Simulation summary

## CaS$_{2}$C$_{2}$O$_{6}$F$_{6}$ in R$\bar{3}$, no. 148, -1.2% biaxial strain in the (0001) plane
rev-vdW-DF2 results
calculated electronic band gap: 6.5 eV

## Au7Pb in Fm-3m
EAM (force field) results
remark: without LO-TO splitting
maximum zone-center phonon frequency (no LO-TO splitting): 143 cm-1

## ordered Cs$_{0.5}$Na$_{0.5}$CdSb in P$\bar{3}$m1, no. 164, -3% uniaxial strain along [1-100]
r2SCAN results
average transverse strain: 1.093 %

## BeMg$_{2}$Se$_{2}$Te in P3m1, no. 156
r2SCAN results
remark: without LO-TO splitting
maximum zone-center phonon frequency (no LO-TO splitting): 503 cm-1

## CuInSn in F$\bar{4}$3m, no. 216
PBEsol results
DOS within ~0.2 eV of E$_{F}$: 0.363 states/eV per atom
avg. Fermi velocity v$_{F}$: 11.74 10⁵ m/s
G$_{VRH}$: 25.44 GPa
Young's modulus (Voigt–Reuss–Hill average): 68.42 GPa
elastic constant C$_{11}$: 113.5 GPa
elastic constant C$_{12}$: 53.30 GPa

## Sc$_{2}$IrCo in P4/mmm, no. 123
PET-OMat-S (machine-learned potential) results
incompressibility: 138 GPa

## Mg$_{2}$Sc$_{2}$O$_{5}$ in P6$_{3}$/mmc, no. 194
MN15-L results
electron effective mass m*: 0.78 m₀

## Ga2F3 in C2/m, at 16 GPa
GLLB-SC results
directional harmonic mean hole mass ⟨1/m$_{h}$*⟩⁻¹: 1.050 m₀

## VMoSe4 in Cm
r2SCAN+D3(BJ) results
formation energy per atom: -0.7 eV per atom

## MnNiV$_{2}$O$_{7}$ in C2, no. 5
TASK results
remark: not the ground state
maximum site-projected spin moment: 4.500 μB

## ordered PdNiGe$_{0.5}$Si$_{0.5}$ in P4mm, no. 99
PET-OMat-S (machine-learned potential) results
min. optical phonon freq. at Γ (imag. as negative): 108.0 cm-1

## Mn$_{3}$AlB$_{4}$ in Pmmm, no. 47
RPA@PBEsol results
remark: doubtful: it includes the strain energy of another functional's geometry
formation energy per atom: -0.3 eV per atom

## CuO2F in C2221, -3% biaxial strain in the (001) plane
HSE06+D3(BJ) results
remark: doubtful
calculated electronic band gap: 0.3 eV

## MnP-type PdSi in Pnma, at 4.5 GPa
r2SCAN results
lattice constant a: 5.529 Å
b-axis lattice constant: 3.426 Å
lattice constant c: 6.089 Å
ρ: 7.746 g/cm³
⟨d$_{NN}$⟩: 2.425 Å
minimum first-shell distance around Pd: 2.425 Å
experiment: PdSi (Pnma) at ambient pressure: density 7.69 g/cm³; PdSi (Pnma): a = 5.599, b = 3.381, c = 6.133 Å (diffraction, on the paper's own axes)

## ordered Cs$_{0.5}$Rb$_{1.5}$PtSb$_{2}$ in Amm2, no. 38
PBEsol results
formation energy per atom: -0.5 eV per atom

## ZrRhGa in P$\bar{6}$m2, no. 187
r2SCAN results
atomic volume: 17 Å3/atom

## Al$_{2}$SiO$_{5}$ in Cmcm, no. 63
SCAN+rVV10 results
atomic volume: 9 Å3/atom
experiment: Al2SiO5 (P-1): volume 9.17 Å³/atom (298 K, diffraction)

## ordered Sn$_{2}$BTe$_{0.5}$Se$_{0.5}$ in P$\bar{6}$m2, no. 187
MS1 results
atomic volume: 20 Å3/atom

## Zr$_{8}$OsRu in P$\bar{1}$, no. 2, +0.8% uniaxial strain along [001]
PBEsol results
atomic volume: 20 Å3/atom

## RuCoNiSi$_{6}$ in Imm2, no. 44, at 9 GPa
PBEsol results
DOS within ~0.2 eV of E$_{F}$: 0.314 states/eV per atom

## Lu$_{3}$Ru$_{2}$Zn$_{4}$ in C2/m, no. 12
PBEsol results
DOS within ~0.2 eV of E$_{F}$: 0.487 states/eV per atom
G$_{VRH}$: 36.51 GPa
Young's modulus (Voigt–Reuss–Hill average): 97.50 GPa
Poisson's ratio (Hill): 0.335
polycrystalline longitudinal sound velocity: 3.766 km/s
S-wave velocity of the polycrystalline material: 1.875 km/s

## TiVNi$_{2}$Si$_{4}$ in I4/mmm, no. 139
MACE-MPA-0 (machine-learned potential) results
atomic volume: 12 Å3/atom

## MnRh$_{2}$Al$_{4}$ in P4/mmm, no. 123, on the lattice of MnRh2Cd4
PBEsol results
incompressibility: 44 GPa

## Mg$_{6}$MnAs$_{2}$ in P$\bar{6}$2m, no. 189, +0.75% uniaxial strain along [0001]
PET-OMat-S (machine-learned potential) results
atomic volume: 20 Å3/atom